First-principles data

r2SCAN+rVV10 run on AlSe (P-62c) finished: calculated E_g (direct) = 1.81 eV
HSE06 run on rhombohedral AlRhO₃ (R3c) finished: calculated E_g (direct) = 3.74 eV, ρ_calc = 6.25 g/cm3, energy above the convex hull of competing phases = 45 meV atom⁻¹
HSE06 run on Si2BP (I-42d) finished: calculated E_g (direct) = 0.94 eV
HSE06 run on orthorhombic lithium perrhenate (Cmcm) finished: calculated E_g (direct) = 5.54 eV
HSE06 run on monoclinic Li₂Mg₂Hf₃N₆ (C2/m) finished: calculated E_g (direct) = 3.07 eV, calculated electronic band gap E_g with SOC included = 2.78 eV
HSE06 run on tetragonal HfGe₂O₆ (P4₂/mnm) finished: calculated E_g (direct) = 4.37 eV
r2SCAN+U run on orthorhombic Ba₂MnO₃ (Pnma) finished: calculated E_g (direct) = 2.25 eV
HSE06 run on ZnMoS4 (I-4) finished: calculated E_g (direct) = 1.48 eV
r²SCAN run on orthorhombic magnesium selenide (Cmmm) finished: calculated E_g (direct) = 2.31 eV; vs observed: MgSe (zinc blende, F-43m): band gap = 4.05 eV (300 K)
HSE06 run on monoclinic TiSi₂O₆ (C2) finished: calculated E_g (direct) = 6.18 eV
HSE06 run on monoclinic BaGeSiO₅ (P2₁/c) finished: calculated E_g (direct) = 5.85 eV, ρ_calc = 4.13 g/cm3, energy above the convex hull of competing phases = 21 meV atom⁻¹
HSE06 run on Zn2SiS4 (C2221) finished: calculated E_g (direct) = 3.76 eV
HSE06 run on GdIn6GaSe20 (P1) finished: calculated E_g (direct) = 2.08 eV
HSE06 run on Rb3Mg3CH3Br8 (Ama2) finished: calculated E_g (direct) = 4.94 eV, calculated electronic band gap E_g with SOC included = 4.91 eV
HSE06 run on monoclinic calcium strontium orthosilicate (P2₁/c) finished: calculated E_g (direct) = 6.42 eV
HSE06+D3 run on tetragonal NaCu₂AsS₄ (I4̄2m) finished: calculated E_g (direct) = 2.37 eV, calculated electronic band gap E_g with SOC included = 2.32 eV, ρ_calc = 3.80 g/cm3, energy above the convex hull of competing phases = 24 meV atom⁻¹
HSE06 run on Ho3Th2Pa3O16 (Im-3m) (remark: 4f levels left out) finished: calculated E_g (direct) = 4.69 eV
HSE06 run on Be2GeSiN4 (Pc) finished: calculated E_g (direct) = 6.11 eV, calculated electronic band gap E_g with SOC included = 6.07 eV
HSE06 run on rhombohedral Sn₂TeSe₃ (R3̄m) finished: calculated E_g (direct) = 0.22 eV, calculated electronic band gap E_g with SOC included = 0.14 eV
HSE06 run on orthorhombic KAlPaN₃ (Cmcm) finished: calculated E_g (direct) = 3.68 eV
r²SCAN run on ZnHfN2 (Pna21) finished: calculated E_g (direct) = 3.49 eV
HSE06 run on trigonal magnesium bismuthate (P321) finished: calculated E_g (direct) = 1.76 eV; vs observed: Bi2MgO6 (P42/mnm): optical gap = 1.61 eV (diffuse reflectance)
HSE06 run on rhombohedral MgHgO₂ (R3̄m) finished: calculated E_g (direct) = 3.65 eV
HSE06 run on tetragonal ZnBe₃Se₄ (I4̄2m) finished: calculated E_g (direct) = 3.53 eV, calculated electronic band gap E_g with SOC included = 3.38 eV
HSE06 run on rhombohedral BaHgO₂ (R3̄m) finished: calculated E_g (direct) = 4.03 eV, calculated electronic band gap E_g with SOC included = 3.96 eV, ρ_calc = 6.42 g/cm3, energy above the convex hull of competing phases = -226 meV atom⁻¹
HSE06 run on In2Se2S (R-3m) finished: calculated E_g (direct) = 1.31 eV
HSE06 run on Al2Se3 (Cc) finished: calculated E_g (direct) = 3.06 eV, ρ_calc = 3.82 g/cm3, energy above the convex hull of competing phases = 18 meV atom⁻¹; vs observed: band gap = 3.1 eV, density = 3.91 g/cm³ (monoclinic)
HSE06 run on SnMoO4F2 (P-1) finished: calculated E_g (direct) = 4.39 eV, calculated electronic band gap E_g with SOC included = 4.31 eV
HSE06 run on tetragonal Rb₂MgSnO₄ (I4̄) finished: calculated E_g (direct) = 4.36 eV, calculated electronic band gap E_g with SOC included = 4.35 eV
HSE06 run on tetragonal GeTeSe (P4̄) finished: calculated E_g (direct) = 1.39 eV, calculated electronic band gap E_g with SOC included = 1.22 eV
PBE0 run on monoclinic InAl(PO₄)₂ (C2/m) finished: calculated E_g (direct) = 6.14 eV, ρ_calc = 4.21 g/cm3
r²SCAN run on monoclinic BeIn₂SiO₆ (P2₁/c) finished: calculated E_g (direct) = 3.01 eV